Simulation summary

Formula & Symmetry & System & Functional & Remark & Result & lab value \\
\hline
LaAuSb₂ & P4/nmm & - & r²SCAN & without dispersion, so weakly bound layers or chains may lie too far apart & lattice constant a 4.452 Å; lattice constant c 10.698 Å & a = 4.436, c = 10.432 Å (diffraction) \\
dissociation of adsorbed AlH₃Br into adsorbed AlH₂Br and an adsorbed H atom on Al-terminated γ-TiAl(110) & - & - & harmonic transition-state theory on rev-vdW-DF2 & this method missed its lab check on barriers; a bond is so stretched that an adsorbate may be little more than its pieces & log10 of the forward rate constant in s⁻¹ (200 °C) 12.3; log10 of the forward rate constant in s⁻¹ (300 °C) 12.4; log10 of the forward rate constant in s⁻¹ (400 °C) 12.5; log10 of the backward rate constant in s⁻¹ (300 °C, per site at unit coverages) 9.9 & - \\
clean (110) surface of molybdenum & - & tetrakis(dimethylamido)hafnium adsorbed on a full inhibitor layer of acetylacetone (enol) (bound by Hacac → C5H7O2* + ½ H2; 3.3 per nm²), supercell area of 1.54 nm² & transition-state theory on optB88-vdW//r2SCAN+rVV10 & not checked against measurements; with estimated vibrations & Arrhenius activation energy of molecular desorption (250 °C) 0.82 eV; log10 of the rate constant of molecular desorption in s⁻¹ (150 °C) 9.3; log10 of the rate constant of molecular desorption in s⁻¹ (250 °C) 11.2; log10 of the rate constant of molecular desorption in s⁻¹ (350 °C) 12.4 & - \\
zinc-blende GeSi & F-43m & Ni on Si's site, ordered model, neutral, 1e20 defects/cm³ & PBEsol (partly with r2SCAN force constants) + T-matrix and Boltzmann transport & the same calculation in r2SCAN missed its lab check; rough, as its electronic state depends on the k-points; the real, disordered material conducts heat much less well; the force constants are rough; sensitive to a small gap between the defect's levels & reduction of the lattice thermal conductivity at 300 K 79 %; added thermal resistivity at 300 K 35 m K/kW & - \\
solid Lu(C2H12B2N)3(thf) (C2H12B2N has SMILES [BH3-][N+]([BH3-])(C)C) & - & 4 formula units per primitive cell of the P21/c molecular crystal & rev-vdW-DF2 & - & mean Lu-O bond length 2.313 Å; mean Lu-B bond length 2.783 Å; shortest intermolecular H-H contact 2.17 Å; shortest intermolecular C-H contact 2.81 Å; shortest intermolecular B-H contact 2.96 Å & - \\
CH₂C(O)CHC(CH₂)O* on Ru(0001) & - & - & optB88-vdW//rev-vdW-DF2 & the same calculation in rev-vdW-DF2 missed its lab check & formation energy (against CH4(g), H2O(g) and H2(g)) 3.62 eV & - \\
manganese–zinc neutral-atom pair in isolation & - & ΔE = E_pair − ΣE_atom, lowest electronic state identified & scalar-relativistic ωB97M-V & not checked against measurements & interaction energy (2 Å apart) 2.410 eV; interaction energy (2.2 Å apart) 1.256 eV; interaction energy (2.4 Å apart) 0.635 eV; interaction energy (2.6 Å apart) 0.302 eV; interaction energy (2.8 Å apart) 0.126 eV & - \\
methylated amorphous SiO₂ with 2.8 × 10¹⁴ Si-CH₃/cm² and 1.4 × 10¹⁴ OH/cm² (SiOCH model) & - & reaction O-H* + WCl5 → O-WCl4* + HCl, surface cell area 1.45 nm², p = 10 Pa & transition-state theory on optB88-vdW//r2SCAN+rVV10 & r2SCAN+rVV10 missed its lab check on sticking probabilities; one patch of a glass that a learned potential made; the slab may have a lower form & log10 of the net rate per site in s⁻¹, ignoring competing reactions (150 °C) 3.5; log10 of the net rate per site in s⁻¹, ignoring competing reactions (250 °C) 2.6; log10 of the net rate per site in s⁻¹, ignoring competing reactions (350 °C) 2.0; log10 of the net rate per site in s⁻¹, ignoring competing reactions (450 °C) 1.6 & - \\
amorphous Si₃N₄ with surface densities of 4.3 NH₂ and 4.3 NH per nm² & - & inhibitor layer of benzenethiol (bound by PhSH + NH2* → C6H5S* + NH3), supercell area of 1.16 nm² & ωB97M-V//r2SCAN+rVV10 & r2SCAN+rVV10 missed its lab check on layers' densities and losses; one patch of a glass that a learned potential made; the slab has a lower form; this layer may not form & saturation coverage (until sites run out or further molecules gain over 0.6 eV less than the first) 3.4 molecules per nm² & - \\
argon–niobium neutral-atom pair in isolation & - & ΔE = E_pair − ΣE_atom, lowest electronic state identified & scalar-relativistic r2SCAN & not checked against measurements & interaction energy (0.6 Å apart) 785.0 eV; interaction energy (0.7 Å apart) 487.5 eV; interaction energy (0.8 Å apart) 310.1 eV; interaction energy (0.9 Å apart) 197.6 eV; interaction energy (1 Å apart) 128.1 eV; interaction energy (1.1 Å apart) 85.67 eV & - \\
gas-phase dissociation Mo(cod)(CO)2⁻ → Mo(cod)(CO)⁻ + CO & - & cod: 1,5-cyclooctadiene & ωB97M-V//ωB97X-D3(BJ) & not checked against measurements & dissociation energy at 0 K 1.94 eV & - \\
rutile-type TiO₂ & - & (110) film at +2% biaxial strain, space group Ima2, the ideal rutile cell's axes a ≤ b & LDA & the same calculation in PBEsol on the r2SCAN+rVV10 structure missed its lab check & optical permittivity along a 7.14; optical permittivity along b 7.14; optical permittivity along c 8.65 & - \\